Calculated properties

LaRu4Sb12 in Im-3 was studied in LDA, where its isotropic modulus of rigidity equals 56.3 GPa, its E_iso equals 145 GPa, its isotropic transverse contraction ratio equals 0.286, its single-crystal elastic constant C11 equals 221 GPa, its single-crystal elastic constant C12 equals 58.4 GPa and its single-crystal elastic constant C13 equals 58.4 GPa. Measurements on it find a C11 of 167.6 GPa (single crystal, 77 K, ultrasound).